Simulation summary

With r2SCAN+D3, we obtain for antifluorite Mg2Sn in Fm-3m a calculated smallest direct gap of 2.11 eV. Experiment gives it a smallest direct gap of 1.2 eV.
With DFT-LDA, we obtain for B2 TmZn a formation enthalpy of -0.36 eV atom⁻¹.
With PET-OMATPES (a learned potential that was trained on r2SCAN), at its own relaxed structure and not DFT's, we obtain for galena (PbS) a formation enthalpy of -0.66 eV atom⁻¹. In the lab, it shows a formation enthalpy of -100.4 kJ/mol (298 K).
With PBE0, we obtain for KBiSe2 in R-3m (on the r2SCAN+rVV10 structure) a calculated smallest direct gap of 2.71 eV. As measured, KBiSe2 (alloy, Fm-3m) has a band gap of 0.84 eV (diffuse reflectance).
Calculations on zinc-blende ZnSe in F-43m with HSEsol yield an effective isotropic shear modulus μ of 30.4 GPa, an E (polycrystalline average) of 79.4 GPa, an isotropic Poisson's ratio of 0.305, an elastic stiffness coefficient c11 of 93.3 GPa, an elastic stiffness coefficient c12 of 55.1 GPa and an elastic stiffness coefficient c13 of 55.1 GPa. In the lab, ZnSe (F-43m) shows a shear modulus of 29.1 GPa, a Young's modulus of 70.3 GPa, a Poisson's ratio of 0.28 (polycrystal, CVD), a C11 of 81 GPa (cubic ZnS structure) and a C12 of 48.8 GPa (cubic ZnS structure).
Calculations on CsDyZnTe3 in Cmcm with DFT (PBEsol) yield a formation enthalpy of -1.08 eV atom⁻¹.
With RPBE, we obtain for LiNO3 in R-3c a calculated smallest direct gap of 3.43 eV.
Calculations on Co2SiO4 in Pnma with r2SCAN+U yield a longitudinal sound speed of 7.09 km s⁻¹, a shear wave velocity of 3.71 km s⁻¹ and a Debye characteristic temperature of 560 K. In the lab, Co2SiO4 (Pnma) shows a longitudinal speed of sound of 7.004 km/s (olivine, single crystal, 298 K, Hill average of single-crystal constants, resonance), a transverse speed of sound of 3.621 km/s (300 K, isotropic average from elastic moduli) and a Debye temperature of 548 K (single crystal, from elastic constants, mean sound speed from measured single-crystal elastic constants).
With rVV10, we obtain for rutile FeF2 in P42/mnm (remark: in its own antiferromagnetic order) a magnetic moment per atom of 0.00 μB per atom. In the lab, FeF2 (amorphous) shows a saturation moment per atom of 1.3 μB (film, approximate; saturated at high field, below 21 K, magnetization).
With r2SCAN+rVV10, we obtain for tetragonal BiOCl in P4/nmm a formation enthalpy of -1.50 eV atom⁻¹. Experimentally, it has a formation enthalpy of -1.28 eV/atom (298 K).
With r2SCAN+rVV10, we obtain for Cs3Nb2AsSe11 in Cc a calculated bandgap of 1.41 eV.
With r2SCAN+D4, we obtain for rock-salt VO in Fm-3m (remark: in its own antiferromagnetic order) a magnetic moment per atom of 0.00 μB per atom.
With MS2, we obtain for LaB6 in Pm-3m a cell volume per atom of 10.1 Å³ per atom. When it is measured, the volume is 10.26 Å³/atom (diffraction).
Calculations on monazite EuPO4 with rVV10 yield a magnetic moment per atom of 1.00 μB per atom.
With HSE06+D3, we obtain for clinopyroxene LiCrGe2O6 in P2_1/c (remark: in its own antiferromagnetic order) a magnetic moment per atom of 0.00 μB per atom.
Calculations on green phase BaHo2CuO5 with DFT (PBEsol) yield a cell volume per atom of 13.2 Å³ per atom. In the lab, it shows a volume of 13.67 Å³/atom (diffraction).
With PBE0, we obtain for rock-salt LiBr in Fm-3m a calculated smallest direct gap of 6.90 eV. Experimentally, it has a band gap of 7.6 eV (NaCl structure).
With DFT (r2SCAN), we obtain for CdI2-type MgI2 a cell parameter a of 4.187 Å and a unit cell dimension c of 7.176 Å. In experiments on it, a = 4.14, c = 6.9 Å (CdI2 type).
Calculations on Ba3ZnSb2O9 in P6_3/mmc with BLYP yield a cell volume per atom of 15.5 Å³ per atom. In experiments on it, the volume is 14.29 Å³/atom (diffraction).
With hybrid DFT (HSE06), we obtain for fluorite CdF2 in Fm-3m an effective isotropic shear modulus μ of 30.9 GPa, an E (polycrystalline average) of 84.3 GPa, an isotropic Poisson's ratio of 0.364, an elastic stiffness coefficient c11 of 182 GPa, an elastic stiffness coefficient c12 of 64.7 GPa and an elastic stiffness coefficient c13 of 64.7 GPa. In experiments on CdF2 (Fm-3m), the shear modulus is 33 GPa, the Poisson's ratio is 0.36 (fluorite, 295 K, Hill average of single-crystal constants, ultrasonic pulse), the C11 is 184 GPa (cubic) and the C12 is 67 GPa (cubic).
Calculations on ScF3 in Pm-3m with optB88-vdW yield a cell parameter a of 4.042 Å. Experiment gives it a = 4.01 Å (cubic, A-site-vacant perovskite).
With DFT (r2SCAN), we obtain for CeSi in Pnma a spin magnetic moment μ_S on the cerium atom of 1.09 μB.
With PBE0, we obtain for CsDyCdSe3 in Cmcm (using the r2SCAN-rVV10 relaxed structure) (remark: 4f levels left out) a calculated smallest direct gap of 3.77 eV. Experimentally, it has a band gap of 2.51 eV (single crystal, (001) face).
With BEEF-vdW, we obtain for rock-salt EuSe in Fm-3m a cell parameter a of 6.218 Å. Experiment gives it a = 6.191 Å (298 K).
Calculations on UB4 in P4/mbm with optB86b-vdW yield a cell parameter a of 7.016 Å and a unit cell dimension c of 3.943 Å. In experiments on UB4 (P4/mbm), a = 7.08, c = 3.98 Å (D1e).
Calculations on CoSb3 skutterudite with HSEsol yield a formation enthalpy of -0.17 eV atom⁻¹. Experimentally, it has a formation enthalpy of -15 kcal/mol (298 K).
Calculations on rock-salt TiC in Fm-3m with r2SCAN-L yield a cell parameter a of 4.328 Å. Measurements on it find a = 4.32 Å.
Calculations on calcium ferrite-type SrIn2O4 with RPBE yield a cell volume per atom of 14.2 Å³ per atom. Measurements on it find a volume of 13.10 Å³/atom (diffraction).
Calculations on Heusler Cu2MnIn with rVV10 yield a cell parameter a of 6.223 Å. In the lab, Cu2MnIn (Fm-3m) shows a = 6.206 Å (L21, 298 K).
With r2SCANh, we obtain for half-Heusler LiZnP a calculated smallest direct gap of 2.71 eV.
With MS2, we obtain for spherocobaltite (CoCO3) a formation enthalpy of -1.28 eV atom⁻¹. As measured, it has a formation enthalpy of -713 kJ/mol (298 K).
Calculations on Mg3Sb2 in P-3m1 with HSEsol yield a cell parameter a of 4.540 Å and a unit cell dimension c of 7.161 Å. In experiments on it, a = 4.568, c = 7.229 Å (α).